Calculated properties

crystal, symmetry, system, experiment, functional, result
BaMnSc2S5, Cmcm, -, -, r2SCAN+U+rVV10, enthalpy of formation -2.0 eV/atom
MnP, P63/mmc, -, "MnP (Pnma): ordered moment = 1.29 μB (for Mn, roughly, in the ferromagnetic phase), saturation moment per atom = 0.6 μB (low-temperature saturation value)", r2SCAN meta-GGA, site magnetic moment (max.) 3.31 Bohr magnetons; magnetization 0.00 T; magnitude of the spin polarisation P at the Fermi energy 0.00 %; min(E_non-FM) − EFM -46 meV per magnetic atom
CuMgOF2, Pnnm, -, -, r2SCAN meta-GGA, enthalpy of formation -2.5 eV/atom
CsPt2Ge2, Fmmm, -, -, r2SCAN meta-GGA, theoretical density 8.42 g/cc; E_hull (compound itself excluded from the hull) -42 meV atom⁻¹; cohesive energy (E_coh) 4.46 eV/atom; density of states at the Fermi energy 0.24 per eV per atom
Sr3NiO4, Pmmm, -, -, r2SCAN+U, theoretical density 5.35 g/cc; E_hull (compound itself excluded from the hull) 63 meV atom⁻¹
Ga2Te3, Imm2, (100) surface, -, r2SCAN meta-GGA, surface formation energy 0.3 J/m2
L12-ordered NiPd3, -, -, -, r2SCAN meta-GGA, net magnetic moment μ 0.5 μB per atom
AgHf2Se4, P2/c, -, -, r2SCAN+rVV10, volume 24 Å3/atom